Calculated properties

compound, space group, case, functional, remark, bulk modulus [GPa], measured
SnB3, "R-3m, rhombohedral", -, DFT (r2SCAN), -, 134, -
TiNbCu2, "Pmmm, orthorhombic", -, DFT (r2SCAN), -, 154, -
GeSi7, P-4m2, -, DFT (PBEsol), -, 91, -
ZnHgS2, P-4m2, -, PET-OMAD-S (machine-learned potential), -, 67, -
B1 ScN, -, -, DFT (PBEsol), -, 213, "bulk modulus = 221 GPa (powder, synchrotron XRD in a diamond anvil cell to 53.9 GPa)"
Al2PAs, "P3m1, trigonal", under biaxial strain of +1.2% in the (0001) plane, DFT (PBEsol), -, 73, -
TaWAl6, "Cmmm, orthorhombic", -, DFT (PBEsol), -, 146, -
ZrNi2Ga, "Fm-3m, cubic", in the unit cell of TiNi2Ga, DFT (LDA), -, 297, -
Hg4SeS3, P-43m, -, DFT (PBEsol), -, 58, -
layered LiRhO2, "R-3m, rhombohedral", under biaxial strain of -1% in the (0001) plane, DFT (PBEsol), -, 137, -
wurtzite BP, "P63mc, hexagonal", -, PET-OMAD-S (machine-learned potential), -, 162, "BP (zinc blende, F-43m): bulk modulus = 174 GPa (powder, 300 K, XRD in diamond anvil cell)"
rocksalt KF, -, -, DFT (PBEsol), -, 34, "bulk modulus = 29.3 GPa (NaCl type, mean cation polyhedral modulus, equals crystal's by symmetry)"
rock-salt CaS, Fm-3m, at 3 GPa, DFT (PBE), -, 69, CaS (Fm-3m) at ambient pressure: bulk modulus = 64 GPa
InAlP2, "P3m1, trigonal", under biaxial strain of -1.5% in the (0001) plane, DFT (PBEsol), -, 83, -
CuAuSn, "I4/mmm, tetragonal", -, PET-OMAD-S (machine-learned potential), -, 102, -
In2BPSb2, "I-4m2, tetragonal", -, PET-OMAD-S (machine-learned potential), -, 62, -
GaBSb2, "P-4m2, tetragonal", -, DFT (PBEsol), -, 72, -
tetra-auricupride (AuCu), -, at a pressure of 9 GPa, PET-OMAD-S (machine-learned potential), -, 204, "AuCu (alloy, Fm-3m) at ambient pressure: bulk modulus = 163 GPa ((C11+2C12)/3 from measured elastic constants)"
WMoC, "R3m, rhombohedral", -, SevenNet-l3i5 (machine-learned potential), -, 240, -
CaPb, "P4/mmm, tetragonal", -, DFT (PBEsol), -, 38, -
CdTe, -, at a pressure of 2 GPa, DFT (PBEsol), -, 51, "CdTe (zincblende, F-43m): bulk modulus = 42 GPa (powder, high-pressure XRD)"
CsCl-type ScZn, -, -, DFT (PBEsol), -, 84, -
K8TeSe3, Pm-3m, -, PET-OMAD-S (machine-learned potential), -, 16, -
ilmenite-type MgSnO3, "R-3, rhombohedral", -, PET-OMAD-S (machine-learned potential), -, 148, -
nickeline (NiAs), "P63/mmc, hexagonal", -, DFT (PBEsol), -, 155, -
TiH2, "I4/mmm, tetragonal", in the unit cell of HfH2, DFT (PBEsol), -, 63, "TiH2 (I4/mmm): bulk modulus = 146 GPa (powder, synchrotron X-ray diffraction in a diamond anvil cell to 34 GPa)"
TiCuAl, "I4mm, tetragonal", -, EAM (force field), doubtful: it relaxed to a cell whose proportions differ from the given one's by over 8%, 80, -
BaSr2Al3Ge3H3, "R3, rhombohedral", -, PET-OMAD-S (machine-learned potential), -, 49, -
rocksalt ZrC, "Fm-3m, cubic", at a pressure of 8 GPa, DFT (PBEsol), -, 268, "ZrC (cubic, Fm-3m) at ambient pressure: bulk modulus = 223 GPa (polycrystal, 293 K)"
Na4I3Cl, "Pm-3m, cubic", -, PET-OMAD-S (machine-learned potential), -, 18, -
wurtzite ZnS, "P63mc, hexagonal", -, DFT (PBEsol), -, 79, bulk modulus = 76 GPa (single crystal)
Co2P, "Fm-3m, cubic", -, DFT (PBE), -, 222, -